Formula	Symmetry	Case	Theory	Remark	Highest-frequency Γ mode without LO–TO splitting [1/cm]	expt.
rhombohedral ScNbCo2Sn2	R3m	-	PET-OMat-S (machine-learned potential)	without LO-TO splitting	245	-
Tl3BiCl6	Fm-3m	-	MACE-MPA-0+D3(BJ) (machine-learned potential)	without LO-TO splitting	275	-
NaCl-type scandium monosulphide	-	-	PBEsol	without LO-TO splitting	328	-
orthorhombic Sn3MgO4	Amm2	(001) plane strained biaxially by +0.8%	PBE+D3(BJ)	without LO-TO splitting	554	-
orthorhombic HfTiN2	Pmmn	(001) plane strained biaxially by -3%	PET-MAD-S 1.6 (machine-learned potential)	without LO-TO splitting	619	-
ScAl2N3	Cmc21	-	PBE	without LO-TO splitting	705	-
L12 PdCu3	Pm-3m	-2% biaxial strain in the (001) plane	PBEsol	without LO-TO splitting	262	-
half-Heusler lithium zinc nitride	-	under biaxial strain of +1.6% in the (110) plane, other dimensions fixed	PBEsol	without LO-TO splitting	470	-
NiAs-type MoN	P63/mmc	-0.5% uniaxial strain along [0001]	PBEsol	without LO-TO splitting	600	-
WZ indium(III) phosphide	-	+4.5% strain along [0001], no Poisson relaxation	PBE	without LO-TO splitting	287	InP (F-43m): highest zone-centre phonon 304 cm⁻¹ (at room temperature, by Raman scattering, on a single crystal)
Ga2SeS	P-6m2	-1.5% biaxial strain in the (0001) plane	PET-OMat-S+D3(BJ) (machine-learned potential)	without LO-TO splitting	349	unstrained GaSe0.5S0.5 (alloy, layered hexagonal, P63/mmc): highest zone-centre phonon 340 cm⁻¹ (Raman spectroscopy)
rhombohedral HgPbSTe	R3m	-	r²SCAN	doubtful: this method may have relaxed the cell to another structure than the given one; without LO-TO splitting	182	-
trigonal SiGe	P3m1	-	PET-OMAD-S (machine-learned potential)	without LO-TO splitting	476	Si0.5Ge0.5 (diamond-type random alloy, Fd-3m): highest zone-centre phonon 490 cm⁻¹ (film, 300 K, Raman scattering)
trigonal ScGaN2	P3m1	-	PBEsol	without LO-TO splitting	617	-
NiW3	Fm-3m	-	EAM (force field)	without LO-TO splitting	208	-
trigonal palladium ditelluride	P-3m1	at 4 gigapascals	r²SCAN	without LO-TO splitting	188	-
CsCl-type iron monoaluminide	-	+2% strain along [001], no Poisson relaxation	MACE-MPA-0 (machine-learned potential)	without LO-TO splitting	279	-
PbFCl-type yttrium oxide chloride	-	-	PBE	without LO-TO splitting	504	-
MgZnO2	P3m1	+1.5% shear strain between [1-100] and [11-20]	rigid-ion Morse (force field)	without LO-TO splitting	637	-
orthorhombic MgHg2ZnTe4	Pmm2	-	MACE-MPA-0 (machine-learned potential)	without LO-TO splitting	243	-
tetragonal TaRe2	I4/mmm	-	PBEsol	without LO-TO splitting	200	-
rhombohedral BiSbSTe2	R3m	-	PET-MAD-S 1.6+D3(BJ) (machine-learned potential)	without LO-TO splitting	232	-
half-Heusler yttrium palladium bismuthide	-	-	PBE	without LO-TO splitting	153	-
tetragonal CdZnO2	P-4m2	-	PBEsol	without LO-TO splitting	495	-